First-principles data

ordered InAs0.75Sb0.25(11-20) surface [P3m1, No. 156], 6.7 Å slab | PBE+D3(BJ) (remark: doubtful: it includes the strain energy of another functional's geometry) | E_surf 0.6 J/m2
2H-AgCoO2 [P63/mmc] | r2SCAN | calculated Eg^dir 1.310 eV
InAl2P2As [Imm2], (100) surface, 4.0 Å film | HSE06@PBE | calculated Eg^dir 2.761 eV
CoNiSi2 [Pmc21, No. 26] | PBEsol | cell parameter a 3.107 angstrom | cell parameter along the b axis 5.750 angstrom | cell length c 5.190 angstrom | theoretical density 6.224 g/cm³ | mean nearest-neighbour (NN) spacing 2.256 angstrom | minimum atomic pair distance r_min 2.240 angstrom
MgZnO2 [R-3m], (10-10) surface, 5.2 Å film | LDA | CBM depth below vacuum 3.7 eV
K3ZnH5 [I4/mcm], neutral Zn vacancy, 36-atom cell | AM05 | cell spin magnetic moment 2 Bohr magnetons | largest on-site spin moment 0.025 Bohr magnetons
Sc2SnO5(0 0 1) surface [Cmcm, No. 63], 5.2 Å slab | LDA | valence band maximum below the vacuum level 5.1 eV
α-tin monosulfide, two-dimensional (2D) nanosheet, layer number N = 1 | HSE06@PBE (remark: doubtful) | calculated bandgap 2.1 eV; vs lab value: SnS (orthorhombic monolayer, Pnma): optical gap 1.4 eV (monolayer, UV-visible absorption)